Ti₆BSi₂ (P-62m), neutral V_Ti (11-fold site), periodic cell with 27 atoms by DFT (PBE) => D(E) averaged from about 0.4 eV below to about 0.4 eV above EF 0.901 states/eV per atom
GeTiO₃ (R-3), isolated sheet, number of layers: 2 by rev-vdW-DF2 => average nearest-neighbor distance ⟨dNN⟩ 1.933 angstrom, distance between the outermost atomic planes 10.67 angstrom, average spacing between neighboring layers 6.563 angstrom
(11-20)-oriented trigonal Y₂O₂S surface, t_film = 7.5 Å by vdW-DF-cx => E_vac − E_CBM 1.8 eV
HfZrSe₄ (C2/m) by DFT (PBEsol) => computed lowest direct band-gap energy E_dir 0.313 eV
(001)-oriented monoclinic ZnWO₄ surface, t_film = 7.5 Å by hybrid DFT (HSE06) => computed energy band gap 4.2 eV
M'-YTaO₄ (P2/c), neutral V_Y, 24-atom host supercell, chemical potentials taken from the elemental phases by DFT (PBE) => formation energy 14.3 eV
alpha-CsHF2 (I4/mcm), (100) surface, 9.2 Å film by DFT (r2SCAN) => computed energy band gap 7.2 eV
(001)-oriented Pt₂Al₉ surface (P2₁/c), t_film = 8.8 Å by PET-OMat-S (machine-learned potential) => E_surf 1.2 J/m2
K₆Au₂Si₃Ge₅ (Pm) by optB88-vdW (remark: doubtful: it includes the strain energy of another functional's geometry) => formation energy -0.2 eV per atom
defect chalcopyrite HgIn2Te4 (I-4) by DFT (PBEsol) => computed widest band gap in the vicinity of the Fermi level 0.473 eV, computed electronic gap between occupied and empty levels 0.473 eV [experiment: band gap 0.86 eV]
Sr₂CaMgC₄O₁₂ (Pm) by HSE03 (remark: doubtful: it includes the strain energy of another functional's geometry) => excess enthalpy over a mechanical mixture of Pmc21 SrCaC₂O₆ and Pmc21 SrMgC₂O₆ -7.525 meV/atom
(100)-oriented InAl₂As₃ surface (I-4m2), t_film = 4.1 Å by DFT (PBEsol) => E_vac − E_CBM 3.8 eV